First-principles data

compound, symmetry, theory, remark, result, experimental value
tetragonal Al7Ni3Pt2Ir2, P4/mmm, DFT-HSE06, -, V/N 13.0 A^3/atom, -
tetragonal Zn4CdO5, I4/mmm, DFT-HSE06, -, calculated min. direct gap 3.096 eV, -
Y2Zn2In, P4/mbm, DFT-r2SCAN, doubtful, DOS within ~0.2 eV of EF 0.739 states/eV per atom, -
rhombohedral HfSc2MgO6, R-3, RPA@r²SCAN, -, ΔEf -3.55 eV/atom, -
AlBiTe, Pnma, B3PW91, -, calculated energy band gap 1.95 eV, -
Te, Pm-3m, DFT-PBEsol, -, V/N 31.3 A^3/atom, Te (P3121): volume 33.99 Å³/atom (diffraction)
rhombohedral Al2PAs, R-3m, SCAN+rVV10, -, CBM effective mass 0.21 mₑ, -
tetragonal NaKPo, P4/nmm, DFT-HSE06, -, ΔEf -1.00 eV/atom, -